According to MACE-MPA-0 (machine-learned potential), AgCu2 (space group Cmcm) has a V/N of 14.2 Å³ per atom. According to r2SCAN meta-GGA, AgAuCu4 (space group Amm2) (1 + 1 superlattice) has a V/N of 13.5 Å³ per atom. At the SCAN+rVV10 level, YCu3As2 (space group P-3m1) shows a DOS near E_F (about ±0.4 eV) of 0.098 states/eV per atom. Experimentally, SnNi3 (P63/mmc) has a formation enthalpy of -97.3 kJ/mol (298 K). At the WC level, Cu3Au-type SnNi3 (remark: doubtful: it includes the strain energy of another functional's geometry) shows a ΔE_f of -0.16 eV per atom. At the optB88-vdW level, Ti4CoCuAl4 (space group P4mm) (2 + 2 superlattice) shows a DOS near E_F (about ±0.4 eV) of 0.783 states/eV per atom. At the SCAN level, Y2CSe (space group R3m) shows a harmonic mean of the directional hole effective masses of 0.591 m_e. According to r2SCAN meta-GGA, MoPtSi (space group Pnma) has a V/N of 14.4 Å³ per atom. According to SevenNet-0 (machine-learned potential), Zr3GaC (space group Cmcm) has an elastic-constant Debye temperature T_D of 292.3 K. At the SCAN+rVV10 level, Ti3Ge (space group Pm-3n) shows a DOS near E_F (about ±0.4 eV) of 1.329 states/eV per atom. As measured, PtO2 (P-3m1) has a band gap of 1.8 eV (nanostructure, quoted from Jin et al.). At the HSE06 hybrid DFT level, α-PtO2 (space group P-3m1) shows a calculated bandgap of 2.94 eV. At the BEEF-vdW level, CoGaGe (space group Pnma) shows a ΔE_f of -0.13 eV per atom. According to DFT-LDA, Y2Pt2NiPdIn2 (space group P3m1) (superlattice period 1 + 1) (remark: doubtful: it includes the strain energy of another functional's geometry) has a ΔE_f of -0.81 eV per atom. At the HSE06 hybrid DFT level, KRbEu2O4 (space group P2/m) (superlattice period 1 + 1) shows a net spin moment of 1.50 μB/atom. In the lab, MgAl2S4 (Pnma) shows a volume of 19.10 Å³/atom (diffraction). According to HSE06 hybrid DFT, MgAl2S4 (space group I-4) has a V/N of 22.1 Å³ per atom. According to r2SCAN meta-GGA, Y2AuPb (space group P21/m) has a mean separation ⟨d⟩ between gold and its 9 closest neighbors of 3.124 angstrom. At the PBEsol+DMFT level, Ti2Mn (space group I4/mmm) shows a largest paramagnetic-state d-shell local moment at long times of 0.271 μ_B, a highest instantaneous on-site magnetic moment of the d electrons of 1.850 μ_B and a ratio of the quasiparticle effective mass to the band mass of 1.244.